CaLaCoNi (Amm2)
functional: r²SCAN
density of states within about 0.2 eV of the Fermi level: 0.637 states/eV per atom
mean Fermi velocity: 2.376 10⁵ m/s

MgTiAg4 intermetallic (Cmmm)
functional: PET-OMAD-S (machine-learned potential)
bulk modulus: 105 GPa

CsRb2Cl3 (cesium rubidium chloride) (P-3m1)
functional: GGA-PBEsol
elastic constant C33: 22.37 GPa
elastic constant C44: 12.29 GPa
Poisson's ratio (Hill average): 0.290
longitudinal speed of sound in a polycrystal: 2.926 km/s
transverse speed of sound in a polycrystal: 1.590 km/s
elastic Debye temperature: 158.6 K

A7 P
functional: PET-OMAD-S (machine-learned potential)
volume: 15 Å³/atom
experiment: P (Cmce): volume = 19.03 Å³/atom (293 K, diffraction)

ordered Sn0.125Ge0.625Si0.25 (Cmm2), under biaxial strain of +3% in the (001) plane
functional: GFN1-xTB (tight binding)
volume: 25 Å³/atom

Be2CdS2Se (Cmc21)
functional: GGA-PBEsol
remark: without LO-TO splitting
top optical phonon: 568 cm-1

PbHfO3 (lead hafnium oxide) (R3m)
functional: HSE
computed smallest direct gap: 4.158 eV
experiment: PbHfO3 (perovskite, Pbam): band gap = 3.4 eV (optical measurement)

Li3AuSe2 (lithium gold selenide) (R-3c)
functional: r²SCAN
density: 5.300 g/cm³
mean distance to the nearest neighbour: 2.547 Å
lattice constant a: 7.013 Å
lattice constant c: 16.58 Å
mean distance from the Li site to its 6 nearest neighbours: 2.745 Å

In2Ga5AlN8 (indium gallium aluminum nitride) (P3m1)
functional: r²SCAN
computed smallest direct gap: 0.717 eV

Zr4CN3 (Pm)
functional: GGA-PBEsol
lowest optical phonon at the zone centre (negative if imaginary): 135.6 cm⁻¹
electron-phonon coupling constant λ: 0.520
electrons' mean free path at 300 K: 3.977 nm

TaMo3Ni2 (Fmm2)
functional: GGA-PBEsol
bulk modulus: 263 GPa

SrB2Se4 (Cccm)
functional: GGA-PBEsol
shear modulus (Hill average): 23.11 GPa
Young's modulus (Hill average): 58.07 GPa
Poisson's ratio (Hill average): 0.257
longitudinal speed of sound in a polycrystal: 3.918 km/s
transverse speed of sound in a polycrystal: 2.242 km/s